Calculated properties

We ran PBEsol on ordered Mg0.5Zn0.5O (R-3m) (-0.8% [1-100] uniaxial strain) and found that its theoretical E_gap is 2.54 eV. Measurements on Mg0.5Zn0.5O (alloy, P63mc) find a band gap of 4.5 eV (film). When ordered Mg0.625Cd0.375S (P222) (+0.5% [100] uniaxial strain) is calculated with HSE06@PBE, the theoretical E_gap is 3.40 eV. We ran PBE0 on ordered In0.5Ga0.5N (P3m1) and found that its theoretical E_gap is 2.09 eV. In experiments on In0.5Ga0.5N (alloy, wurtzite, P63mc), the band gap is 1.75 eV (film, 295 K, optical absorption). When Nb2O5 (niobium(V) oxide) (I4/mmm) is calculated with WC, the theoretical E_gap is 1.00 eV. Experimentally, Nb2O5 (phase not stated) has a band gap of 3.49 eV. When SnBi2P2I2 (R3m) (under 1.5 GPa) is calculated with rev-vdW-DF2, the theoretical E_gap is 0.00 eV. We ran PBE+D3(BJ) on beta-GaSe (P63/mmc) (+2% biaxial strain in the (0001) plane, other dimensions held) and found that its theoretical E_gap is 0.46 eV. Experiment gives unstrained GaSe (P63/mmc) a band gap of 2.0 eV. When ZnGeN2 (R3m) (at 7.5 GPa) is calculated with r2SCAN, the theoretical E_gap is 0.00 eV. In the lab, ZnGeN2 (Pna21) at ambient pressure shows a band gap of 3.2 eV. When Pb3Hf2SnO9 (P4/mmm) (under 3 GPa) is calculated with HSE06, the theoretical E_gap is 3.62 eV.